We ran r2SCAN+rVV10 on epsilon-bismuth oxide and found that its ρ is 8.94 g/cm3, its energy relative to the most stable decomposition products is 14 meV/atom and its cohesion energy is 4.06 eV per atom. Experimentally, Bi2O3 (P21/c) has a cohesive energy of 1735.6 kJ/mol, or 3.5977 eV per atom (298 K, standard enthalpy of atomisation). Experimentally, Bi2O3 (α, P21/c) has a density of 9.2 g/cm³ (directly measured density).

We ran r2SCAN on a (210) slab of orthorhombic La$_2$TiO$_5$ and found that its r2SCAN molecular adsorption energy of H$_2$ is -0.09 eV.

When BaHf(BO$_3$)$_2$ (space group R-3) is calculated with r2SCAN (remark: with most of the surface rearranged), the area-weighted mean surface energy from the Wulff construction is 0.78 J/m^2, the area fraction of the dominant facet family in the Wulff shape is 51 %, the ECS flatness is 1.32, the Wulff shape elongation is 1, the particle sphericity from the Wulff construction is 0.90 and the E$_f$ of a 5 nm nanoparticle is -3.122 eV per atom.

When GdY$_2$Sc$_2$ZrO$_8$(O$_2$)$_2$ (space group Cm) is calculated with PBE0, the volume per atom is 11.9 Å³/atom.

When Hg3Zn3Se4S2 (space group Fdd2) is calculated with DD-r2SCANH with spin-orbit coupling, the E$_g$^dir − E$_g$ (DD-r2SCANH) is 0.00 eV.

We ran PBEsol on a (110) slab of AlSF (space group P4$_2$/mmc) and found that its specific surface energy is 0.81 J/m^2.

We ran r2SCAN on a (11-22) slab of La$_3$Nd$_2$Ge$_3$ (space group P6$_3$/mcm) and found that its specific surface energy is 0.90 J/m^2.

We ran r2SCAN on a (110) slab of Zn$_8$Be$_8$Ge$_{15}$OsN$_{32}$ (space group P-4) and found that its specific surface energy is 1.90 J/m^2.

We ran r2SCAN on ScNi (space group Pm-3m) and found that its E$_{form}$ is -0.46 eV per atom. Experimentally, ScNi (Pm-3m) has a formation enthalpy of -89.3 kJ/mol, or -0.463 eV per atom (give or take 0.024, by direct synthesis calorimetry).

We ran r2SCAN on a (110) slab of B3 beryllium telluride and found that its ionization energy is 5.49 eV.

We ran r2SCAN+D4 on 2H-tantalum diselenide and found that its interlayer slip barrier per unit area is 1.28 meV/Å^2 and its interlayer slip barrier (harder-to-shear interface if there are two) is 1.28 meV/Å^2.

We ran r2SCAN on Ir$_3$PtZnGa$_3$ (space group P4mm) and found that its bulk modulus is 232 GPa.

When KZr$_2$N$_3$ (space group I4/mmm) is calculated with r2SCAN, the volume per atom is 15.8 Å³/atom.

We ran r2SCAN on a (11-20) slab of Ag$_4$Ru$_4$O$_{13}$ (space group R-3m) and found that its specific surface energy is 0.85 J/m^2.

We ran r2SCAN on AgNi$_4$O$_8$ (space group I4/m) and found that its maximum local moment m$_{max}$ is 0.32 μ_B, its net magnetization is 0.09 T, its magnitude of the spin polarization at the Fermi level is 100 % and its energy of the lowest non-ferromagnetic order relative to the ferromagnetic state is 10 meV per magnetic atom.

When V2W13MoSnAs (space group I4mm) is calculated with r2SCAN, the volume per atom is 16.2 Å³/atom.